Simulation summary

Q: What does PBEsol give for RuAgCu [P3m1] (remark: doubtful)?
A: The avg. Fermi velocity vF is 3.754 10⁵ m/s.

Task: estimate the PBEsol result for AgFeMn2O6 [R3] (remark: doubtful: the gap is so narrow that the bands may be inverted).
Answer: CBM effective mass 3.69 mₑ

Task: estimate the HSE06@PBE result for a two-dimensional crystal of indium(II) selenide (in-plane strain: +1.5%, biaxial).
Answer: valence band maximum below the vacuum level 6.3 eV

Task: estimate the BLYP result for PdAu [R-3m] (+2.25% biaxial strain in the (0001) plane).
Answer: V/N 18 A^3/atom

Q: What does LDA give for CuMn2BiTe4 [Cm] (+4.5% biaxial strain in the (010) plane)?
A: The highest spin moment of any atom is 4.595 Bohr magnetons.

Task: estimate the MACE-MPA-0 (machine-learned potential) result for the chromium cobalt arsenide Cr₃CoAs₄ [P2/m].
Answer: heat of formation -0.2 eV atom⁻¹

Q: What does LDA give for the indium gallium aluminum antimonide In₂GaAlSb₄ [Pmm2] (remark: without LO-TO splitting)?
A: The highest optical phonon frequency at Γ is 307 cm-1.

Task: estimate the PBE result for Pb2SnTiO6 [I4mm].
Answer: elastic constant C44 -2.27 GPa, GH 18.65 GPa, VRH Young's modulus 51.17 GPa and VRH Poisson's ratio 0.372

Task: estimate the PBE result for cubic CoPb₂TeO₆ (remark: not the ground state).
Answer: heat of formation -0.9 eV atom⁻¹

Task: estimate the MACE-MPA-0 (machine-learned potential) result for the Mg-Sc-Al compound MgSc₂Al [Fm-3m].
Answer: V/N 21 A^3/atom

Q: What does PBE give for the palladium platinum cobalt oxide PdPt₂Co₃O₆ [C2/m] ((001) plane strained biaxially by +2.4%, remaining dimensions unchanged)?
A: The calculated E_gap is 0.0 eV.

Q: What does r²SCAN+rVV10 give for VSiC₂ [P3m1] (+1.6% (0001) biaxial strain)?
A: The D(E) averaged from about 0.2 eV below to about 0.2 eV above EF is 0.338 states/eV per atom.

Q: What does PET-OMat-S (machine-learned potential) give for ZrTi3Si4 [Pm]?
A: The softest optical mode frequency at q = 0 (negative if unstable) is 159.4 cm-1.

Q: What does PBE+D3(BJ) give for W₂Ti₂S₃Se₅ [P3m1]?
A: The V/N is 19 A^3/atom.

Task: estimate the rSCAN result for the lanthanum iron aluminum oxide La₂FeAlO₆ [P4/mmm] (at p = 6 GPa) (remark: doubtful).
Answer: net magnetic moment μ 0.5 μ_B/atom

Task: estimate the MACE-MPA-0 (machine-learned potential) result for the barium strontium titanium oxide Ba₂SrTi₃O₉ [Pmm2] (uniaxial strain ∥ [010]: +2%) (remark: without LO-TO splitting).
Answer: highest optical phonon frequency at Γ 703 cm-1

Task: estimate the MACE-MPA-0 (machine-learned potential) result for the scandium indium nitride Sc₂InN₃ [P-3m1].
Answer: bulk modulus B 175 GPa

Q: What does PET-OMat-S (machine-learned potential) give for GdLaPt4 [F-43m] (remark: without LO-TO splitting)?
A: The highest optical phonon frequency at Γ is 202 cm-1.

In the lab, unstrained BN (F-43m) shows a volume of 5.91 Å³/atom (diffraction).
Task: estimate the PBE+D4 result for cubic boron nitride (+2% (001) biaxial strain).
Answer: V/N 6 A^3/atom

Task: estimate the MACE-MPA-0 (machine-learned potential) result for the manganese zinc sulfide Mn₂ZnS₃ [Immm] (uniaxial strain ∥ [001]: +3%) (remark: not the ground state).
Answer: V/N 17 A^3/atom

Q: What does PBEsol give for the barium strontium palladium oxide BaSrPdO₃ [Imm2] (at p = 3 GPa)?
A: The length of lattice vector a is 3.648 Å, the cell length b is 3.990 Å, the c is 12.90 Å, the ρ is 6.711 g cm⁻³, the mean nearest-neighbour (NN) spacing is 2.189 Å and the shortest Ba–neighbor distance in the first coordination shell is 2.564 Å.

Q: What does PBE give for Pt3NiGe2Si2 [Pm] (+1.2% biaxial strain in the (001) plane)?
A: The D(E) averaged from about 0.2 eV below to about 0.2 eV above EF is 0.279 states/eV per atom, the strain energy is 2.926 meV per atom and the average in-plane normal stress (+ tensile, − compressive) is 2.601 GPa.

Task: estimate the PBEsol result for the Ir-Rh-Pt compound IrRhPt₆ [P-6m2] (-2.4% (0001) biaxial strain).
Answer: D(E) averaged from about 0.2 eV below to about 0.2 eV above EF 1.613 states/eV per atom, strain energy 29.09 meV per atom and average in-plane normal stress (+ tensile, − compressive) -14.55 GPa

Task: estimate the PBE result for Pb₄Se₃S [Pm-3m].
Answer: calculated direct gap Eg,dir 0.324 eV